Simulation summary

Na4Br3Cl (Pm-3m), +2% biaxial strain in the (001) plane by r2SCAN => calculated density 2.941 g/cm3, mean nearest-neighbour distance 2.907 Å, minimum first-shell coordination distance d_min of Cl 2.907 Å, d_max from Cl to its first coordination shell 2.986 Å, ε_⊥ (normal to the (001) plane) -0.679 %
Cu₂AuGa (Fm3̄m, No. 225) by PBEsol => calculated density 11.93 g/cm3, mean nearest-neighbour distance 2.611 Å, lattice parameter along the a axis 6.030 Å, average of the 8 shortest interatomic distances from the Au site 2.611 Å
copper thiophosphate (Pmc2₁, No. 26) by PBEsol => calculated density 4.154 g/cm3, mean nearest-neighbour distance 2.154 Å, lattice parameter along the a axis 7.196 Å, cell parameter along the b axis 6.154 Å, lattice constant c 6.316 Å
GeTiO₄ (Cmmm, No. 65) by PBEsol => calculated density 5.143 g/cm3, mean nearest-neighbour distance 1.912 Å, lattice parameter along the a axis 6.404 Å, cell parameter along the b axis 6.429 Å, lattice constant c 2.894 Å, average of the 6 shortest interatomic distances from the Ge site 1.907 Å
rhombohedral perovskite lanthanum manganite by PBE => calculated density 6.592 g/cm3, mean nearest-neighbour distance 2.088 Å, lattice parameter along the a axis 5.605 Å, lattice constant c 13.44 Å, average of the 6 shortest interatomic distances from the Mn site 2.004 Å; vs experiment: density = 6.785 g/cm³ (trigonal R-3c, polycrystal, XRD Rietveld), a = 5.501, c = 13.276 Å (diffraction)
KAgVF₆ (F4̄3m, No. 216) by PBEsol => calculated density 3.465 g/cm3, mean nearest-neighbour distance 2.035 Å, lattice parameter along the a axis 8.424 Å, average of the 6 shortest interatomic distances from the Ag site 2.360 Å
zinc-blende AlP (F-43m), +0.75% biaxial strain in the (001) plane by PBE => calculated density 2.288 g/cm3, mean nearest-neighbour distance 2.391 Å, minimum first-shell coordination distance d_min of Al 2.391 Å, d_max from Al to its first coordination shell 2.391 Å, ε_⊥ (normal to the (001) plane) -0.735 %; vs experiment: unstrained AlP (zincblende, F-43m): density = 2.42 g/cm³ (298 K)
CdIn2S4 (Aem2) by r2SCAN => calculated density 4.262 g/cm3, mean nearest-neighbour distance 2.465 Å, lattice parameter along the a axis 8.101 Å, cell parameter along the b axis 8.065 Å, lattice constant c 11.22 Å; vs experiment: CdIn2S4 (cadmoindite, Fd-3m): density = 4.85 g/cm³ (given as specific gravity)